Computed values

With DFT (LDA), we obtain for Ge2SbPO in #8 (under biaxial strain of -2.25% in the (100) plane) a strain-induced change in total energy of 9.179 meV atom⁻¹ and a ⟨σ∥⟩ (tension positive) of -3.270 GPa. Calculations on Pt4Pd2Si3 in Amm2 (+3.38% shear strain between [010] and [100]) with AM05 yield a calculated band-gap energy of 0.00 eV. Calculations on Zr3N2O3 in Cmcm (+0.5% uniaxial strain along [001]) with DFT-PBEsol yield a mean atomic volume of 14.1 Å^3/atom. Calculations on Y3Sc4GaN8 in #47 with WC (remark: doubtful: the gap is so narrow that the bands may be crossed or inverted) yield a calculated band-gap energy of 0.06 eV. With DFT-PBE, we obtain for In3GaTe4 in #97 ([001] axis strained uniaxially by -2.4%) a strain-induced change in total energy of 3.051 meV atom⁻¹ and a uniaxial stress σ (positive in tension) of -1.203 GPa. Calculations on cubic CsPbBr3 with DFT-PBEsol yield an a-axis lattice constant of 5.866 Å, a mass per unit volume of 4.770 g/cm^3, a mean nearest-neighbour (NN) spacing of 3.176 Å and a smallest separation between any lead atom and another atom of 2.933 Å. Experiment gives it a = 5.874 Å (perovskite, high-temperature form). Experiment gives CsPbBr3 (orthorhombic, Pnma) a density of 4.86 g/cm³. Calculations on As4SeS in #7 with DFT-PBEsol yield a first-shell ⟨d⟩ at the As site of 2.893 Å. With PET-MAD-S 1.6 (machine-learned potential), we obtain for PbCdSeTe in #160 a formation energy from the elements of -0.56 eV per atom. With DFT-HSE06, we obtain for Cr2Se3 in #148 a magnetization M of 0.00 μ_B/atom. Calculations on ZnSe in #160 with MACE-MPA-0 (machine-learned potential) yield a mean atomic volume of 23.8 Å^3/atom. In the lab, ZnSe (F-43m) shows a volume of 22.55 Å³/atom (diffraction). With WC, we obtain for Cs3Cl2Br in #71 a mean atomic volume of 43.2 Å^3/atom. With DFT-PBE, we obtain for Nb2CSn MAX phase in P63/mmc (remark: without LO-TO splitting) a highest phonon wavenumber at q = 0 (without LO–TO splitting) of 625 1/cm. Calculations on In3GaTe2Se2 in #8 ([100] axis strained uniaxially by -1%) with PBE+D3(BJ) yield a mean atomic volume of 30.8 Å^3/atom. Calculations on In2PAs in #115 with DFT-r2SCAN yield a mass per unit volume of 5.142 g/cm^3, a mean nearest-neighbour (NN) spacing of 2.588 Å, an a-axis lattice constant of 4.247 Å, a lattice parameter c of 6.006 Å and a mean distance between the indium site and the 4 closest atoms of 2.601 Å. Calculations on Sr3Ti2SnO9 in #123 with optB88-vdW yield a formation energy from the elements of -3.22 eV per atom. Calculations on LaLi2InO4 in C2/m (at 10 GPa) with PET-OMat-S (machine-learned potential) yield a mean atomic volume of 11.7 Å^3/atom.